Computed values

When the (001) surface of baryte-type CsMnO<sub>4</sub> (4.0 Å thick film) is calculated with r²SCAN+rVV10, the surface energy γ is 0.20 J m⁻².
Experiment gives FeGe2NaO6 (C2/c) an ordered moment of 4.09 μB (for Fe, at 2.5 K, by neutron diffraction). We ran PBEsol+U on clinopyroxene FeGe<sub>2</sub>NaO<sub>6</sub> (remark: not the ground state) and found that its maximum spin magnetic moment on a single atom is 4.318 μ_B.
We ran HSEsol on a Zn substitutional on Ge (ZnGe) (next to 1 Ge, 2 Ir and 1 Rh) in Ca<sub>2</sub>Ge<sub>4</sub>IrRh (Amm2, orthorhombic) (1/16 substitution) and found that its D(E) averaged from about 0.4 eV below to about 0.4 eV above E<sub>F</sub> is 0.318 states/eV per atom.
We ran r²SCAN on a neutral Zn vacancy (site 2 of 3) in Zn6S5Te (C2) (36-atom cell) and found that its average displacement of first-nearest-neighbor atoms away from the defect site is 0.015 Å and its displacement d<sub>max</sub> of the most displaced host atom is 0.139 Å.
We ran LDA on the (001) surface of AsCrTe (P2<sub>1</sub>3, cubic) (12.5 Å thick film) and found that its E<sub>vac</sub> − E<sub>CBM</sub> is 4.70 eV.
We ran PBEsol on the (110) surface of Al<sub>3</sub>NbNi<sub>2</sub> (P4/mmm, tetragonal) (4.0 Å thick film) and found that its surface energy γ is 1.92 J m⁻².
We ran r²SCAN on AlCoHf (P-62m, hexagonal) and found that its formation energy is -0.51 eV atom⁻¹.
We ran PBEsol on Zn substituting for Al in Zr3Ta2AlC2 (P3m1) (1 in 4) and found that its energy of substitution is 0.76 eV.